First-principles data

r2SCAN predicts that Al2PtSr (space group R3m, No. 160) has a ρab (phonon-limited, 300 K) of 19.74 micro-ohm cm, a phonon-limited resistivity along the c axis at 300 K of 46.22 micro-ohm cm, an electron-phonon coupling constant λ of 0.517 and an electron mean free path at 300 K of 7.878 nm.

M08-HX predicts that Cd4SSeTe2 (space group P3m1, No. 156) has a calculated Eg^dir of 3.175 eV.

r2SCAN gives Y2TlCsSe4 (space group P-6m2, No. 187) a volume per atom of 30.8 Å3/atom.

MVS predicts that MgLiKSe2 (space group I-4m2, No. 119) has a conduction-band effective mass of 0.28 m_0.

HSE06 predicts that B5N3AsP (space group Amm2) (remark: doubtful: the cell and its end members may not have kept one structure) has a mixing energy relative to B5N3P2 and B5N3As2 in the Cm structure of 12.87 meV atom⁻¹.

PBEsol gives Sn2InPdNi2 (space group Imma, No. 74) a density of states N(E) averaged over approximately EF ± 0.4 eV of 0.412 states/eV per atom, a Hill shear modulus of 50.64 GPa, a Young's modulus (Voigt–Reuss–Hill average) of 133.7 GPa, a maximum phonon frequency at Γ (simulation cell) of 248.5 cm-1, a mixing energy relative to Ni3InSn2 and Pd3InSn2 in the P6/mmm structure of 22.11 meV atom⁻¹ and a Hill-averaged Poisson ratio of 0.320.

HSE06 predicts that MgAlIn2 (space group I-4m2) (+1.5% biaxial strain in the (001) plane) (remark: doubtful) has a total energy per atom referenced to zero strain of 3.253 meV atom⁻¹.

PBEsol predicts that CSi5 (space group P2/m, No. 10) (remark: without LO-TO splitting) has an ω_max(Γ) of 846 cm-1.

r2SCAN+D3(BJ)-ATM predicts that TiZrHfMg3N6 (space group C2, No. 5) (remark: doubtful: it includes the strain energy of another functional's geometry) has a formation enthalpy of -1.64 eV/atom.

WC predicts that AgCoV4 (space group P4/mmm, No. 123) (with the lattice vectors of Ti4CoAg) has a magnetization M of 0.55 μB per atom.

PBEsol predicts that TlGaCl5F (space group P1) (remark: doubtful) has a harmonic mean of the directional hole effective masses of 2.055 m_0.

PBEsol gives MnTiBaP2O (space group Pmmm, No. 47) a longitudinal acoustic velocity (polycrystalline average) of 5.393 km/s, a speed of sound (shear waves, polycrystal) of 3.163 km/s and an elastic-constant Debye temperature TD of 403.8 K.

HISS gives SnSi4C2Ge3 (space group Imm2, No. 44) a density of states N(E) averaged over approximately EF ± 0.2 eV of 0.086 states/eV per atom.

r2SCAN gives Al4BP5 (space group I-4m2, No. 119) a harmonic mean of the directional hole effective masses of 0.370 m_0.

HSE06 predicts that Cu3Au-type Ir3Hf (+0.75% shear, axes [001] and [110]) has a calculated electronic band gap of 0.00 eV.

r2SCAN gives In2GeTe (space group I-42d, No. 122) a volume per atom of 32.7 Å3/atom.

PBEsol gives PdTiGe (space group P-62m, No. 189) (under uniaxial strain of -0.5% in the [11-20] direction) a density of states N(E) averaged over approximately EF ± 0.2 eV of 0.557 states/eV per atom, a total energy per atom referenced to zero strain of 0.241 meV atom⁻¹ and a uniaxial stress (tension positive) of -0.798 GPa.

LDA predicts that Pb3HgSeTe3 (space group Amm2) has a calculated electronic band gap of 0.00 eV.

DD-r2SCANH predicts that HgCaO2 (space group R-3m, No. 166) (under uniaxial strain of +4.5% in the [11-20] direction) has a calculated electronic band gap of 4.77 eV.

Stillinger-Weber (force field) gives Zn3Cd2S2Te3 (space group R3m, No. 160) (ε_biax = +2.4% in the (0001) plane, all other strains zero) (remark: without LO-TO splitting) an ω_max(Γ) of 402 cm-1.

LDA predicts that Cs3Rb3Cl2Br4 (space group C2) (remark: doubtful) has a harmonic mean of the directional hole effective masses of 1.760 m_0.

r2SCANh gives magnesium boronitride (Mg3BN3) (space group P4/mmm, No. 123) a calculated electronic band gap of 1.28 eV.

HSE06 gives Hg2Zn2SeS3 (space group C2) a ρ of 6.243 g/cm3, a nearest-neighbor distance averaged over all atoms of 2.420 angstrom, a lattice parameter along the a axis of 12.70 angstrom, a unit-cell edge length b of 5.750 angstrom, a unit-cell edge length c of 5.758 angstrom and a β angle of the conventional unit cell of 116.6 deg.

PBEsol predicts that InPt4Sr (space group F-43m, No. 216) (remark: without LO-TO splitting) has an ω_max(Γ) of 223 cm-1.

vdW-DF3-opt2 predicts that Pb2TeI2 (space group R-3m, No. 166) (remark: without LO-TO splitting) has an ω_max(Γ) of 114 cm-1.

PBEsol gives rock-salt YP (space group Fm-3m) a B0 of 92 GPa.

OFR2 predicts that BaAuNaSe2 (space group P2/c, No. 13) has a formation enthalpy of -1.28 eV/atom.

PET-OMat-S (machine-learned potential) predicts that Zn2HgCd3TeSe5 (space group Cm, No. 8) has a Hill shear modulus of 17.58 GPa, a Young's modulus (Voigt–Reuss–Hill average) of 46.62 GPa, a maximum phonon frequency at Γ (simulation cell) of 196.3 cm-1, a mixing energy relative to Cd3HgZn2Te6 and Cd3HgZn2Se6 in the Cm structure of 5.578 meV atom⁻¹, a Hill-averaged Poisson ratio of 0.326 and a longitudinal acoustic velocity (polycrystalline average) of 3.455 km/s.

r2SCAN predicts that Ag3Mg2BiO6 (space group C2/m) has a formation enthalpy of -1.39 eV/atom.

r2SCAN predicts that AlGaInP3 (space group P3m1, No. 156) ((0001) biaxial strain, ε = +1.5%) has a lattice parameter along the a axis of 4.020 angstrom, a unit-cell edge length c of 9.680 angstrom, a ρ of 3.731 g/cm3, a nearest-neighbor distance averaged over all atoms of 2.399 angstrom, a shortest In nearest-neighbour distance of 2.507 angstrom and a maximum distance from In to its first-shell neighbors of 2.551 angstrom.

HSE06 gives Zn2GeO4 (space group Imma) (on the lattice of Zn2ZrO4) (remark: without LO-TO splitting) an ω_max(Γ) of 613 cm-1. In the lab, unstrained Zn2GeO4 (R-3) shows a highest zone-centre phonon of 802 cm⁻¹ (micro-Raman).

PBEsol gives AuFe4Hf (space group F-43m, No. 216) a lowest q = 0 optical phonon frequency ν_opt (minus sign if imaginary) of 123.2 cm-1.